First-principles data

monoclinic Hf4ZrSTe9 (Cm, #8) by r²SCAN -> DOS near EF (about ±0.4 eV) 0.202 states/eV per atom
tetragonal ZrMn2Cu3 intermetallic (P4/mmm, #123) by GGA-PBEsol -> density ρ 7.889 g cm⁻³, mean distance to the closest neighbouring atom 2.567 Å, lattice constant a 2.998 Å, cell length c 9.175 Å, mean first-shell distance at the Cu site 2.743 Å
trigonal sodium lithium niobium sulfide NaLiNb2S4 (P-3m1, #164) by HSE -> C13 36.96 GPa, C33 146.7 GPa, C44 46.84 GPa, VRH Poisson's ratio 0.224, longitudinal acoustic velocity (polycrystalline average) 6.208 km s⁻¹, shear sound speed (polycrystalline) 3.701 km s⁻¹
MnS6F2 (C2/m), spins alternating (001) planes by DD-r2SCANH -> calculated electronic band gap 3.0 eV
orthorhombic Nb2Mn3Al intermetallic (Cmmm, #65) by PET-OMat-S (machine-learned potential) -> lowest ω_opt(Γ) (< 0 if imaginary) 130.5 cm-1
orthorhombic nickel trialuminide (Pmmm, #47), under biaxial strain of +0.8% in the (001) plane by vdW-DF -> mean atomic volume 15 Å3/atom
triclinic Pb4H6Cl10Si4 (P-1, #2) by PET-MAD-S 1.6+D3(BJ) (machine-learned potential) -> mean atomic volume 26 Å3/atom
hexagonal zinc telluride (P63mc, #186), -2% axial strain in the [11-20] direction by HSE -> calculated direct gap Eg,dir 2.116 eV, direction-averaged hole mass mh (harmonic mean) 0.294 m_0, elastic strain energy 2.221 meV/atom, uniaxial tensile stress (negative in compression) -1.353 GPa; vs measured: ZnTe (P63mc): band gap = 2.3 eV (nanostructure, micro-photoluminescence of single nanowires at room temperature); unstrained ZnTe (zinc blende, F-43m): hole mass = 0.6 m_e (single value)
tetragonal LaIr2Ga2 intermetallic (P4/nmm, #129) by GGA-PBEsol -> bulk modulus B0 148 GPa
monoclinic lithium cadmium nitride Li4CdN2 (C2/m, #12), under biaxial strain of +2.4% in the (0001) plane by HSE06+BSE -> 50th-percentile optical transition energy 4.213 eV
hexagonal manganese diboride (P6/mmm, #191), [0001] axis strained by +2.4%, remaining dimensions unchanged by mTASK -> DOS near EF (about ±0.4 eV) 0.090 states/eV per atom, largest local spin magnetic moment μ_spin 3.390 Bohr magnetons; vs measured: unstrained MnB2 (P6/mmm): ordered moment = 2.6 μB (for Mn, by neutron diffraction)
trigonal InGa7Se7S (P3m1, #156), at a pressure of 4.5 GPa by PBEsol+D3 -> direction-averaged hole mass mh (harmonic mean) 0.213 m_0